Calculated properties

At the PET-OMat-S+D3(BJ) (machine-learned potential) level, Rb2TiCl4Br2 in I4/mmm, #139 (+2.4% biaxial strain in the (001) plane, other dimensions held) shows an energy relative to the unstrained cell of 3.151 meV/atom and a mean in-plane stress, positive in tension of 0.675 GPa. According to r2SCAN+D3(BJ), francium rhodium fluoride (Fr2RhF5) in P4/mmm, #123 (-2% biaxial strain in the (001) plane) has a largest spin moment on one atom of 0.000 μB, an energy relative to the unstrained cell of 2.508 meV/atom and a mean in-plane stress, positive in tension of -0.901 GPa. At the GGA-PBEsol level, CsCP in R3m, #160 shows a shear modulus (Hill average) of 2.33 GPa, a Young's modulus (Hill average) of 6.36 GPa, a highest zone-centre vibration of the computed cell of 1207 cm⁻¹, a Poisson's ratio (Hill average) of 0.366, a longitudinal speed of sound in a polycrystal of 2.109 km/s and a transverse speed of sound in a polycrystal of 0.968 km/s. In experiments on NbCo2 (Fd-3m), the volume is 12.95 Å³/atom (diffraction). According to r²SCAN, C15 NbCo2 in Fd-3m, #227 has a volume of 12.4 Å³/atom.